EuCu2Sb2 (P4/nmm): theory against experiment

### Lattice constant c
| source | value | notes |
|---|---|---|
| measured | 10.824 Å | XRD |
| PBE+U | 10.77 Å | calculated |

### Lattice constant a
| source | value | notes |
|---|---|---|
| measured | 4.504 Å | XRD |
| PBE+U | 4.592 Å | calculated |